Simulation summary

Compound & Space group & System & Method & Remark & Result & experiment \\
\hline
Cd2HgMgSSe3 & Pm & - & DFT (LDA) & - & mean atomic volume 26.2 Å³ per atom & - \\
ScInN2 & Cmmm & - & DFT-PBEsol & - & mean atomic volume 11.9 Å³ per atom & - \\
Ta3TiVN5 & P3m1 & - & DFT-PBEsol & - & average DOS within approximately ±0.2 eV of the Fermi level 0.300 states/eV per atom; Hill shear modulus 233.7 GPa; Young's modulus (Voigt–Reuss–Hill average) 569.2 GPa; elastic stiffness coefficient c$_{11}$ 630.9 GPa; elastic stiffness coefficient c$_{12}$ 193.4 GPa; elastic stiffness coefficient c$_{13}$ 136.5 GPa & - \\
hexagonal W$_{3}$NbC$_{4}$ & P$\bar{6}$m2 & - & DFT-r2SCAN & - & resistivity ρ at 300 K 26.0 μΩ cm & - \\
tetragonal V$_{2}$NbRu & P4/mmm & - & PET-OMAD-S (machine-learned potential) & - & mean atomic volume 14.0 Å³ per atom & - \\
orthorhombic IrAl$_{2}$ & Immm & - & rev-vdW-DF2 & - & E$_{form}$ -0.76 eV/atom & - \\
tetragonal Mg$_{2}$Pd & I4/mcm & - & N12-SX & doubtful & average DOS within approximately ±0.2 eV of the Fermi level 0.182 states/eV per atom & - \\
monoclinic TaCdI$_{4}$ & C2/m & - & DFT-r2SCAN & - & calculated band gap 0.00 eV & - \\
tetragonal silver gallium sulfide & - & -1.2% uniaxial strain along [110] & DD-r2SCANH & - & calculated E$_{g}$^dir 2.604 eV & unstrained AgGaS2 (I-42d): band gap 2.64 eV (300 K, direct, absorption) \\
orthorhombic InGaAlSb$_{3}$ & Pmm2 & - & DFT-PBEsol & without LO-TO splitting & highest phonon wavenumber at q = 0 (without LO–TO splitting) 316 1/cm & - \\
monoclinic HfW$_{2}$TiSi$_{4}$ & Pm & - & TM & - & calculated band gap 0.00 eV & - \\
rhombohedral ordered TiS$_{1.75}$Te$_{0.25}$ & R3m & - & DFT-PBEsol & - & E$_{form}$ -1.27 eV/atom & - \\
BaAgP & P-6m2 & -4.5% uniaxial strain along [0001] & DFT-r2SCAN & - & E$_{strain}$ 15.28 meV/atom; uniaxial stress (tension positive) -4.052 GPa & - \\
L12 NbIr$_{3}$ & - & +2% uniaxial strain along [110] & OFR2 & - & mean atomic volume 14.9 Å³ per atom & unstrained NbIr3 (Pm-3m): volume 14.75 Å³/atom (diffraction) \\
tetragonal Sr$_{2}$YLaIr & P4/mmm & - & DFT-HSE06 & - & calculated band gap 0.00 eV & - \\
MgHfF6 & Fm-3m & - & SevenNet-l3i5 (machine-learned potential) & - & Hill shear modulus 38.14 GPa; Young's modulus (Voigt–Reuss–Hill average) 98.68 GPa; elastic stiffness coefficient c$_{11}$ 186.3 GPa; elastic stiffness coefficient c$_{12}$ 26.52 GPa; elastic stiffness coefficient c$_{44}$ 22.07 GPa; Poisson's ratio (Hill) 0.294 & - \\
W3Cr5 & P4/mmm & - & r2SCAN-L & - & mean atomic volume 13.2 Å³ per atom & - \\
RuPd2Al3 & P4/mmm & - & HISS & - & mean atomic volume 13.7 Å³ per atom & - \\
tetragonal V$_{4}$PdZn & P4/mmm & - & DFT (LDA) & - & average DOS within approximately ±0.2 eV of the Fermi level 1.075 states/eV per atom & - \\
CaMgTe2 & R-3m & - & PET-OMAD-S (machine-learned potential) & - & elastic stiffness coefficient c$_{44}$ 31.40 GPa; Poisson's ratio (Hill) 0.247; longitudinal wave speed c$_{L}$ in a polycrystal 4.233 km/s; polycrystalline shear wave velocity 2.453 km/s; Debye characteristic temperature from elastic data 266.0 K & - \\
MgMoN2 & P63/mmc & +2.4% biaxial strain in the (11-20) plane, other dimensions held & DFT-PBEsol & - & E$_{strain}$ 20.30 meV/atom; average in-plane stress (σ$_{xx}$ + σ$_{yy}$)/2 (tensile > 0) 13.68 GPa & - \\
Ni2B & I4/mcm & +2.4% uniaxial strain along [001] & TPSS & - & calculated band gap 0.00 eV & unstrained Ni2B (I4/mcm): band gap 0 eV (metallic, no gap) \\
Nb2GaC MAX phase & P63/mmc & +0.8% biaxial strain in the (10-10) plane & r2SCAN+D3(BJ)-ATM & - & mean atomic volume 14.5 Å³ per atom & - \\
perovskite strontium ferrate(IV) & - & - & rVV10 & - & net spin moment 0.69 μ_B/atom & saturation moment per atom 0.7 μB (in a saturating field, 4 K, pulsed-field magnetization along [111]) \\
Ga3AlP2As2 & Fmm2 & +1.8% shear strain between [010] and [001] & DFT-r2SCAN & - & calculated E$_{g}$^dir 1.693 eV & - \\
rhombohedral La$_{2}$FeCoO$_{6}$ & R$\bar{3}$ & - & DFT-HSE06 & - & calculated band gap 3.08 eV & - \\
monoclinic SrIn$_{2}$I$_{4}$ & C2/m & - & TM & - & mean atomic volume 41.1 Å³ per atom & - \\
tetragonal CoAuSn$_{4}$ & P4/mmm & - & PBEsol+DMFT & - & maximum dynamically screened moment of a d shell in the paramagnetic state 0.155 μ_B; maximum short-time (τ = 0) d-shell moment 1.363 μ_B; m*/m$_{band}$ 1.196 & - \\
monoclinic ScSb$_{2}$Se$_{4}$Br & C2/m & - & HSEsol & - & calculated band gap 1.61 eV & - \\
Zr2MoPd & P4/mmm & on the lattice of Ta2MoPd & DFT-PBEsol & - & resistivity ρ at 300 K 22.5 μΩ cm & - \\
Li2NaTaS4 & P-42m & +1.5% biaxial strain in the (001) plane & DFT-HSE06 & - & calculated band gap 4.17 eV & - \\
tetragonal Cu2InMnSe4 & I-42m, No. 121 & - & PET-OMat-S (machine-learned potential) & - & incompressibility 56 GPa & - \\